First-principles data

palladium thiophosphate (Pd3P2S8) (P-3m1, #164) | PBE+D3(BJ) | lattice constant a: 6.790 Å | lattice constant c: 7.258 Å | density: 3.655 g/cm³ | mean distance to the nearest neighbour: 2.111 Å | shortest distance from P to its first shell of neighbours: 1.915 Å | longest distance from P to its first shell of neighbours: 2.125 Å [experimental value: a = 6.836, c = 7.239 Å (trigonal, single crystal)]
CaNi8Si3 (C2/c, #15) | PBE | lattice constant a: 6.310 Å | lattice constant b: 13.64 Å | lattice constant c: 7.484 Å | β of the conventional cell: 113.5 °
CoNi7Si4 (P-3m1, #164) | PBE | lattice constant a: 3.903 Å | lattice constant c: 9.969 Å | density: 7.348 g/cm³ | mean distance to the nearest neighbour: 2.334 Å | shortest distance from Co to its first shell of neighbours: 2.498 Å | longest distance from Co to its first shell of neighbours: 2.604 Å
FeB-type hafnium monosilicide | PBEsol | lattice constant a: 6.842 Å | lattice constant b: 3.765 Å | lattice constant c: 5.210 Å | density: 10.22 g/cm³ | mean distance to the nearest neighbour: 2.572 Å | shortest distance from Si to its first shell of neighbours: 2.455 Å [experimental value: a = 6.889, b = 3.772, c = 5.223 Å (diffraction, on the paper's own axes), density 10.27 g/cm³ (FeB type)]
ScIn2GaO6 (R3), -1.5% biaxial strain in the (0001) plane | PBE | lattice constant a: 5.310 Å | lattice constant c: 14.57 Å | density: 6.163 g/cm³ | mean distance to the nearest neighbour: 2.033 Å | shortest distance from O to its first shell of neighbours: 1.970 Å | longest distance from O to its first shell of neighbours: 2.292 Å
Ti2TaAl3 (Pmmm, #47), (100)-plane biaxial strain: +1% | PBEsol | lattice constant a: 2.796 Å | lattice constant b: 4.097 Å | lattice constant c: 8.481 Å | density: 6.114 g/cm³ | mean distance to the nearest neighbour: 2.796 Å | shortest distance from Ta to its first shell of neighbours: 2.796 Å
cobalt metastannate (CoSnO3) (R-3, #148) | PBEsol (remark: not the ground state) | lattice constant a: 5.287 Å | lattice constant c: 13.89 Å | density: 6.684 g/cm³ | mean distance to the nearest neighbour: 2.034 Å
In2Mn2Ga2O9 (Pbam) | PBE+U | lattice constant a: 7.708 Å | lattice constant b: 7.898 Å | lattice constant c: 5.979 Å
Ti6GaBSb (P-6, #174) | PBE | lattice constant a: 7.003 Å | lattice constant c: 3.412 Å | density: 5.610 g/cm³ | mean distance to the nearest neighbour: 2.546 Å | shortest distance from Sb to its first shell of neighbours: 2.801 Å | longest distance from Sb to its first shell of neighbours: 2.809 Å
RuCo5 (C2/m, #12) | PBEsol | lattice constant a: 12.93 Å | lattice constant b: 2.493 Å | lattice constant c: 4.323 Å | density: 10.01 g/cm³ | mean distance to the nearest neighbour: 2.446 Å | β of the conventional cell: 109.5 °
IrPtGeSi (P21/m, #11), -4.5% uniaxial strain parallel to [010] | PBEsol | lattice constant a: 5.516 Å | lattice constant b: 3.451 Å | lattice constant c: 6.278 Å | density: 13.56 g/cm³ | mean distance to the nearest neighbour: 2.420 Å | shortest distance from Pt to its first shell of neighbours: 2.435 Å
beta-gallium selenide (P63/mmc, #194), (0001)-plane biaxial strain: -2.4% | PBE+D3(BJ) | lattice constant a: 3.687 Å | lattice constant c: 16.16 Å | density: 5.193 g/cm³ | mean distance to the nearest neighbour: 2.453 Å | shortest distance from Ga to its first shell of neighbours: 2.447 Å | longest distance from Ga to its first shell of neighbours: 2.458 Å [experimental value: unstrained GaSe (hexagonal, P63/mmc): density 5.03 g/cm³; unstrained GaSe (β, hexagonal, P63/mmc): a = 3.742, c = 15.919 Å]
InAl3PAs3 (Pm, #6), -2.4% uniaxial strain parallel to [001] | PBEsol | lattice constant a: 6.657 Å | lattice constant b: 4.077 Å | lattice constant c: 6.830 Å | density: 4.045 g/cm³ | mean distance to the nearest neighbour: 2.434 Å | shortest distance from Al to its first shell of neighbours: 2.388 Å
InGa3O6 (Cm, #8) | PBEsol (remark: doubtful) | lattice constant a: 11.37 Å | lattice constant c: 6.688 Å
Ni4GeSi3 (Pm) | PBE | lattice constant a: 5.256 Å | lattice constant b: 3.365 Å | lattice constant c: 5.701 Å | density: 6.450 g/cm³ | mean distance to the nearest neighbour: 2.304 Å | β of the conventional cell: 90.06 °
super-tetragonal bismuth ferrite | rev-vdW-DF2 (remark: not the ground state) | lattice constant a: 3.727 Å | lattice constant c: 4.811 Å | density: 7.774 g/cm³ | mean distance to the nearest neighbour: 1.993 Å [experimental value: BiFeO3 (R3c): density 8.4 g/cm³]
CoCu3Al5 (P2/m, #10), at p = 6 GPa | PBEsol | lattice constant a: 4.877 Å | lattice constant b: 3.973 Å | lattice constant c: 6.692 Å | density: 4.928 g/cm³ | mean distance to the nearest neighbour: 2.346 Å | shortest distance from Al to its first shell of neighbours: 2.300 Å
Nb3RuCN2 (I4mm, #107) | r2SCAN | lattice constant a: 4.385 Å | lattice constant c: 8.579 Å | density: 8.454 g/cm³ | mean distance to the nearest neighbour: 2.151 Å | shortest distance from N to its first shell of neighbours: 2.125 Å | longest distance from N to its first shell of neighbours: 2.198 Å
MnAuAl4 (I422, #97) | PBE | lattice constant a: 6.177 Å | lattice constant c: 5.166 Å | density: 6.062 g/cm³ | mean distance to the nearest neighbour: 2.626 Å | shortest distance from Mn to its first shell of neighbours: 2.583 Å | longest distance from Mn to its first shell of neighbours: 2.648 Å
GaAlO3 (Cm, #8) | PBEsol | lattice constant a: 12.07 Å | lattice constant b: 2.983 Å | lattice constant c: 5.723 Å | density: 4.806 g/cm³ | mean distance to the nearest neighbour: 1.827 Å | β of the conventional cell: 103.8 °
MgZn3O4 (P3m1, #156) | PBEsol | lattice constant a: 3.251 Å | lattice constant c: 10.36 Å | density: 4.980 g/cm³ | mean distance to the nearest neighbour: 1.973 Å
Ba4InNbO8 (C2/m, #12), (100)-plane biaxial strain: +3% | r2SCAN | lattice constant a: 13.82 Å | lattice constant b: 4.267 Å | lattice constant c: 8.612 Å | density: 6.094 g/cm³ | mean distance to the nearest neighbour: 2.217 Å | shortest distance from In to its first shell of neighbours: 2.134 Å
NbVN2 (Pmm2, #25) | r2SCAN | lattice constant a: 2.769 Å | lattice constant b: 2.860 Å | lattice constant c: 4.923 Å | density: 7.321 g/cm³ | mean distance to the nearest neighbour: 2.132 Å
La2Ni2I (P-6m2, #187) | PBEsol | lattice constant a: 4.062 Å | lattice constant c: 8.697 Å | density: 6.977 g/cm³ | mean distance to the nearest neighbour: 2.817 Å [experimental value: a = 4.139, c = 8.814 Å (296 K, X-ray diffraction)]